Computed values

According to HISS, a (010)-oriented surface of InGa$_4$AsSb$_4$ (Cm, No. 8) (8.6 Å film) has a VBM depth below vacuum of 5.2 eV.

According to LDA, CsGaBr$_4$ (cesium tetrabromogallate) (Pnma, No. 62) has a calculated max. energy gap near E$_F$ of 3.181 eV and a calculated gap between the highest occupied and lowest unoccupied levels of 3.181 eV.

According to r²SCAN+rVV10, a (110)-oriented surface of ReGaSi (P4/nmm, No. 129) (11.2 Å film) (remark: doubtful: it includes the strain energy of another functional's geometry) has a specific surface energy of 2.4 J m⁻².

According to r²SCAN, a neutral Zn vacancy (next to 4 Se) in Mg2Zn2Se3Te (Cm) (32-atom cell) has a calculated max. energy gap near E$_F$ of 2.407 eV and a calculated gap between the highest occupied and lowest unoccupied levels of 0.000 eV.

According to r²SCAN, ZrTi3Ta4Ge4 (Amm2) has a cell volume per atom of 17 Å^3/atom.

At the r²SCAN level, LaPdGa$_2$Al$_4$ (P4/mmm, No. 123) shows an average DOS within approximately ±0.4 eV of the Fermi level of 0.220 states/eV per atom.

At the HISS level, A15 Ta$_3$Sn shows an average DOS within approximately ±0.4 eV of the Fermi level of 0.730 states/eV per atom.

At the PET-MAD-S 1.6 (machine-learned potential) level, Pd-site Ag in Pd$_2$Sn$_3$ (P6$_3$/mmc, No. 194) (1 in 12) shows an energy of substitution of 1.2 eV.

At the MACE-MPA-0 (machine-learned potential) level, a (001)-oriented surface of MoSn$_2$O$_6$ (P4$_2$/mnm, No. 136) (19.4 Å film) shows a specific surface energy of 0.9 J m⁻².

According to r²SCAN+rVV10, a (11-20)-oriented surface of ordered GaP$_{0.5}$As$_{0.5}$ (R-3m, No. 166) (9.8 Å film) has a VBM depth below vacuum of 5.2 eV.

At the r²SCAN level, Zn-site Al in Sc$_2$Rh$_4$ZnSn (R-3m, No. 166) (1 in 4) shows an average DOS within approximately ±0.4 eV of the Fermi level of 0.399 states/eV per atom.

According to PET-MAD-S 1.6 (machine-learned potential), Mg$_2$CdZnS$_3$Te (Pm, No. 6) has a transverse acoustic velocity v$_T$ in polycrystalline form of 2.243 km/s and a Debye temperature from elastic wave velocities of 257.2 K.

According to r²SCAN+rVV10, a (010)-oriented surface of HfTiV$_2$O$_8$ (Cmmm, No. 65) (9.9 Å film) (remark: doubtful: it includes the strain energy of another functional's geometry) has a specific surface energy of 1.0 J m⁻².

According to r²SCAN, W-site Sb (site 2 of 3) in TaW$_3$N$_4$ (Pmm2, No. 25) (1 in 12) has an average DOS within approximately ±0.4 eV of the Fermi level of 0.325 states/eV per atom.

Experiment gives Sc2Rh5GaB2 (P4/mbm) a = 9.253, c = 3.05 Å (diffraction). At the r²SCAN level, Sc2Rh5GaB2 (P4/mbm) shows a cell parameter a of 9.255 Å and a cell parameter along the c axis of 3.061 Å.

According to r²SCAN, a (010)-oriented surface of Sn$_2$Si$_5$C (Cm, No. 8) (5.8 Å film) has a specific surface energy of 1.2 J m⁻².

At the PBEsol level, B2 LiTl shows an average DOS within approximately ±0.2 eV of the Fermi level of 0.335 states/eV per atom and a mean carrier speed at the Fermi energy of 13.18 10⁵ m/s.

At the PBE0 level, neutral antisite Se on the W sublattice (next to 2 S and 4 Se) in W$_3$MoS$_3$Se$_5$ (Pm, No. 6) (24-atom cell) shows a calculated gap between the highest occupied and lowest unoccupied levels of 0.721 eV.

At the PBEsol level, a (100)-oriented surface of Ti$_4$N$_3$ (I4/mmm, No. 139) (10.4 Å film) shows an average DOS within approximately ±0.2 eV of the Fermi level of 0.589 states/eV per atom.

According to r²SCAN, a (110)-oriented surface of MgCN$_2$ (magnesium cyanamide) (I-42d, No. 122) (9.5 Å film) (remark: doubtful: the cells may differ in a second way, such as a distortion that only some of them made, so their differences needn't come from the stated change) has an electron affinity of 2.0 eV.

At the r²SCAN level, a (11-20)-oriented surface of MnPdS$_2$ (R-3m, No. 166) (6.2 Å film) shows a net magnetic moment μ of 0.8 μB/atom.

According to HISS, ordered GaTe$_{0.375}$Se$_{0.625}$ (Cm, No. 8) has a calculated bandgap of 1.7 eV.

At the PBEsol level, NbW4Mo (P3m1) shows a cell volume per atom of 16 Å^3/atom.

According to PBEsol+DMFT, Y$_2$MnSi$_2$ (C2/m, No. 12) has a largest local d moment surviving at long times in the paramagnet of 2.015 μ_B and an instantaneous d-shell moment (maximum over sites) of 2.712 μ_B.

At the r²SCAN level, neutral antisite Mg on the Y sublattice in MgY$_2$SiO$_6$ (R-3, No. 148) (40-atom cell, from the pure elements) shows a formation energy E$_f$ of 5.5 eV.

At the HSE06 level, NbAu (P4/mmm, No. 123) (remark: doubtful: it includes the strain energy of another functional's geometry) shows a ΔE$_f$ of -0.1 eV/atom.

According to SevenNet-l3i5 (machine-learned potential), Ba-site Gd in Ruddlesden-Popper Ba$_2$ZrO$_4$ (I4/mmm, No. 139) (1 in 10) has an energy of substitution of -0.3 eV.

According to r²SCAN, a (100)-oriented surface of Pd$_2$PtGe$_2$ (Cmc2$_1$, No. 36) (7.6 Å film) has an average nearest-neighbor distance of 2.439 Å, an extent of the slab's atomic coordinates along the surface normal of 5.921 Å and a minimum interatomic distance of 2.410 Å.

According to vdW-DF-C09, the neutral Ni vacancy in BaIrNiAs$_2$ (I-4m2, No. 119) (25-atom cell, from the pure elements) (remark: doubtful: it includes the strain energy of another functional's geometry) has a formation energy E$_f$ of 0.6 eV.

At the rSCAN level, Ba$_2$Ca$_7$ (P-31m, No. 162) shows an average DOS within approximately ±0.4 eV of the Fermi level of 1.231 states/eV per atom.

At the PBE0 level, Ag-site Mn (6-fold site) in Ag$_4$TeO$_4$S (P2$_1$3, No. 198) (1 in 16) (remark: doubtful: the k-mesh, or the interpolation on it, may be too coarse) shows a calculated max. energy gap near E$_F$ of 1.211 eV.

At the PBEsol level, CaPdBi (F-43m, No. 216) shows an elastic stiffness c44 of 20.49 GPa, a ν$_H$ of 0.327, a polycrystalline longitudinal sound velocity of 3.528 km/s, a transverse acoustic velocity v$_T$ in polycrystalline form of 1.788 km/s and a Debye temperature from elastic wave velocities of 204.0 K.